Simulation summary

Formula, Space group, Case, Functional, Remark, Result, expt.
Ru2Ni3Al3Si2, Amm2, "biaxial ε_∥ = +3%, (001) plane", MVS, -, density of states within about 0.2 eV of the Fermi energy 0.336 states/eV per atom, -
Pt16BiP, C2/m, -, LDA, doubtful: it includes the strain energy of another functional's geometry, E_form 0.03 eV/atom, -
Ni5GaAs, P4/mmm, -, r2SCAN, -, mean atomic volume 11.9 Å3/atom, -
Ag2CdGeS3Te, Cm, -, MACE-MPA-0 (machine-learned potential), -, mean atomic volume 25.9 Å3/atom, -
O2BrF, Cc, under 2 GPa, DD-RSH-CAM, -, calculated electronic band gap 6.32 eV, -
VMoN2, Pmma, -, LDA, -, density of states within about 0.2 eV of the Fermi energy 0.497 states/eV per atom, -
WZrSiGe3, C2, -, PBEsol, -, mean atomic volume 15.8 Å3/atom, -
Ni7Ag, Fm-3m, at the lattice parameters of Cu7Ag, r2SCAN, -, net magnetization 0.64 μB per atom, -
MoCu12, Im-3, -, PET-OMat-S (machine-learned potential), -, mean atomic volume 12.8 Å3/atom, -
In3Bi3Se7S, R3m, -, PET-MAD-S 1.6 (machine-learned potential), -, mean atomic volume 30.3 Å3/atom, -
Lu2Se3 (lutetium(III) selenide), R-3m, -, HSE06+D3(BJ), -, calculated E_g (direct) 3.036 eV; median photon energy of the optical transitions 6.022 eV, -
CaS2 (calcium disulfide), C2/c, -, LDA, doubtful, conduction-band effective mass 0.33 m_e, -
CrV2S4, P-1, -, SevenNet-0 (machine-learned potential), -, E_form -0.92 eV/atom, -
MgY2FeO6, C2/m, under 6 GPa, PET-OMat-S (machine-learned potential), -, mean atomic volume 10.8 Å3/atom, -
Ti12Cu3Ni, I4/mmm, -, MACE-MPA-0 (machine-learned potential), -, E_form -0.09 eV/atom, -
Ba2ZnO3, P-3m1, -, PBEsol, -, softest optical mode frequency at q = 0 (negative if unstable) -83.88 1/cm; average ε_∞ 5.150; zero-frequency electronic refractive index (directional average) 2.269; extraordinary minus ordinary refractive index -0.081, -
orthorhombic potassium aluminate, -, "biaxial ε_∥ = +0.8%, (001) plane", r2SCAN, -, average ε_∞ 2.583; zero-frequency electronic refractive index (directional average) 1.607, unstrained KAlO2 (Pbca): refractive index 1.603 (at 589 nm)
Mo2CoPtAl8, R3, -3% biaxial strain in the (10-10) plane, EAM (force field), -, mean atomic volume 15.4 Å3/atom, -
TaZnGa2, P4/mmm, -, PBEsol, -, E_form -0.11 eV/atom, -
GeTiSe3, R-3, under 4.5 GPa, MS0, -, density of states within about 0.2 eV of the Fermi energy 0.472 states/eV per atom; near-E_F spin polarization 73.17 %; maximum atom-resolved spin moment 0.426 Bohr magnetons, -
Mg4CuGa, I422, "biaxial ε_∥ = +0.8%, (110) plane", PBEsol, -, mean atomic volume 19.0 Å3/atom, -
VTeS, P2/m, spins alternating (010) planes, HSE06+D3(BJ), -, mean atomic volume 19.9 Å3/atom, -
gamma-magnesium hydride, Pbcn, -1.6% [010] uniaxial strain, HSE06, -, unit cell dimension a 4.499 Å; cell length b 5.310 Å; c lattice constant 4.895 Å; volumetric mass density 1.495 g/cm³; mean NN distance 1.896 Å; shortest H–neighbor distance in the first coordination shell 1.896 Å, "MgH2 (Pbcn): a = 4.521, b = 5.438, c = 4.934 Å (295 K, powder diffraction, on the paper's own axes); unstrained MgH2 (P42/mnm): density 1.44 g/cm³"
Ag3PTe4, P-43m, -, r2SCAN, -, mean atomic volume 30.6 Å3/atom, -